DFT results

[evGW0@r²SCAN] Cu2ZnSiSSe3 [Cm], ordered, space group Cm, 67% unlike pairs: computed band gap = 1.52 eV
[GGA-PBEsol] Ac2HfN2S2 [I4/mmm], +3% uniaxial strain along [001]: computed band gap = 0.84 eV
[GGA-PBEsol] V3Al [P6_3/mmc]: computed band gap = 0.00 eV [observed: V3Al (A15, Pm-3n): band gap 0 eV (a metal, no gap)]
[r²SCAN+D3(BJ)] ZrSn2S4Se2 [C2/m], -1.5% biaxial strain parallel to (001): computed band gap = 0.65 eV
[r²SCAN+rVV10] nickel carbide [P6_322], +1.5% biaxial strain parallel to (10-10): computed band gap = 0.00 eV
[vdW-DF2] MoCr2Ge [Ama2], -3% biaxial strain in the (010) plane, other dimensions held: computed band gap = 0.00 eV
[GGA-PBEsol] yttrium platinum borocarbide [I4/mmm], -2% uniaxial deformation along [001]: computed band gap = 0.00 eV [observed: unstrained YPt2B2C (LuNi2B2C type, I4/mmm): band gap 0 eV (a metal, no gap)]
[HSE] SiGe7 [P-4m2], at a pressure of 4.5 GPa: computed band gap = 0.84 eV
[HSE] HfPtS3Te [P3m1], +4.5% uniaxial deformation along [0001]: computed band gap = 0.78 eV
[WC] PtCoO2 delafossite, +3% uniaxial deformation along [0001]: computed band gap = 0.00 eV [observed: unstrained PtCoO2 (delafossite 3R, R-3m): band gap 0 eV (metallic, no gap)]
[DFT-LDA] C6H4BCl3N2Se [C2/m]: computed band gap = 1.65 eV
[HSE] Ru2Si3 [P-3m1]: computed band gap = 0.00 eV [observed: Ru2Si3 (Pbcn): band gap 1.1 eV (300 K)]
[HSE] Mg2Y3 [P4/mmm], at a pressure of 1.5 GPa: computed band gap = 0.00 eV
[HSE] RbCoC4O4 [I-4], fixed CsCoC4O4 cell: computed band gap = 4.96 eV
[DFT-LDA] Fe3B2 [P4/mbm], at a pressure of 1.5 GPa: computed band gap = 0.00 eV
[DFT-LDA] Mn3AlB4 [Pmmm], +2% biaxial strain parallel to (001): computed band gap = 0.00 eV
[TASK] ZnTe [P6422], -2% biaxial strain in the (10-10) plane: computed band gap = 1.49 eV [observed: unstrained ZnTe (F-43m): band gap 2.3 eV (300 K)]
[r²SCAN] Ca3ScAu4 [P4/mmm], -4.5% biaxial strain parallel to (001): computed band gap = 0.00 eV
[GGA-PBEsol] Lu4ScCd5 [P4/mmm]: computed band gap = 0.00 eV
[HSE12s+SOC] Nb2SnTe6 [C2/m]: computed band gap = 0.00 eV
[DFT-LDA] CoCu [P3m1], at a pressure of 2 GPa: computed band gap = 0.00 eV
[optB88-vdW] Nb3Co2NiSi3 [P3m1], -1% uniaxial deformation along [0001]: computed band gap = 0.00 eV
[HSE] MnCuCo4Sn2 [P4/mmm], ε_biax = +1.5% in the (001) plane, all other strains zero (remark: doubtful: it relaxed to a cell whose proportions differ from the given one's by over 8%): computed band gap = 0.00 eV
[GW (G0W0@PBEsol)] Hf2PtS2Se4 [Cm]: computed band gap = 1.47 eV